## BaSiF₆ (barium fluosilicate) in F4̄3m, no. 216
PBE0 results
computed band gap Eg: 10.77 eV

## Na₂SnO₃ (disodium tin trioxide) in C2/m, no. 12
the learned potential PET-MAD results
MLIP-only relaxed energy of the most stable alternative structure found minus that of the crystal: 93 meV/atom

## La3MgAlS7 in P63, no spin
HSE06 results
volume per atom: 23.0 Å³/atom

## Cu₂GeSe₃ (copper germanium selenide) in C2, no. 5
r2SCAN results
mass per unit volume: 5.54 g/cc
energy relative to the most stable decomposition products: 59 meV/atom
atomisation energy per atom: 3.46 eV per atom
N(EF): 0.34 per eV per atom
lab value: Cu2GeSe3 (tetragonal): density = 5.57 g/cm³ (directly measured)

## Cs₂NaAl₃F₁₂ in R3̄m, no. 166
r2SCAN results
mass per unit volume: 3.82 g/cc
energy relative to the most stable decomposition products: -28 meV/atom
atomisation energy per atom: 4.99 eV per atom

## CsLuO₂ in P4/nmm, no. 129
HSE06 results
Eg^HSE06: 4.10 eV

## Bi2Mn2O7 in Fd-3m
r²SCAN+U results
volume per atom: 11.9 Å³/atom

## CdSbO₂Cl in P2₁/m, no. 11
r2SCAN results
ΔHf: -1.43 eV per atom

## NaMn3O6 in P1
PBE results
mass per unit volume: 4.17 g/cc
atomisation energy per atom: 4.85 eV per atom

## Rb2WSe4 in Pnma
HSEsol results
ΔHf: -0.88 eV per atom

## Na₂Mn₅As₄ in I4̄2m, no. 121
r²SCAN+rVV10 results
ΔHf: -0.47 eV per atom

## SrSiF₆ (strontium silicofluoride) in F4̄3m, no. 216
PBE0 results
ΔHf: -3.65 eV per atom

## TiV₂Sb in P4₂/mmc, no. 131
PBE results
mass per unit volume: 7.09 g/cc
energy relative to the most stable decomposition products: 52 meV/atom
atomisation energy per atom: 4.92 eV per atom
N(EF): 1.38 per eV per atom

## RbLaS₂ in R3̄m, no. 166, start: r²SCAN
GW (G0W0 from r²SCAN) results
computed band gap Eg: 4.10 eV
lab value: RbLaS2 (R-3m): optical gap = 3.84 eV (at room temperature, from photoluminescence excitation spectra, on an Eu-doped single crystal)

## HfGa₃ in Pm3̄m, no. 221
PBE results
mass per unit volume: 9.28 g/cc
atomisation energy per atom: 3.92 eV per atom
N(EF): 0.38 per eV per atom

## Cu₃PdO₄ in C2/c, no. 15
r2SCAN results
volume per atom: 11.2 Å³/atom

## Cs₂Fe₂O₃F₂ in R3̄c, no. 167
r2SCAN results
maximum local magnetic moment: 3.50 μB
magnetization: 0.00 T
energy advantage of parallel spin alignment over the best alternative arrangement: -420 meV per magnetic atom

## KTi(SO₄)₂·H₂O in P2₁/m, no. 11
r²SCAN+U results
mass per unit volume: 2.74 g/cc
energy relative to the most stable decomposition products: 3 meV/atom

## Cs3PdSn3Bi in P21/m
PBE results
mass per unit volume: 5.00 g/cc
energy relative to the most stable decomposition products: 19 meV/atom
atomisation energy per atom: 2.61 eV per atom

## AgScHf₂O₆ in C2/m, no. 12
r2SCAN results
mass per unit volume: 6.21 g/cc
energy relative to the most stable decomposition products: 188 meV/atom
atomisation energy per atom: 6.76 eV per atom

## AlSbO₃ in R3̄, no. 148
PBE results
volume per atom: 16.6 Å³/atom

## K₃BAs₂ in Immm, no. 71
r2SCAN results
mass per unit volume: 2.42 g/cc
energy relative to the most stable decomposition products: 16 meV/atom
atomisation energy per atom: 2.90 eV per atom
lab value: K3BAs2 (monoclinic, C2/c): density = 2.464 g/cm³ (calculated from X-ray cell)

## ScRhP in Pnma, no. 62
PBE results
volume per atom: 15.3 Å³/atom

## CsTlBa2I6 in Pmn21
PBE results
ΔHf: -1.53 eV per atom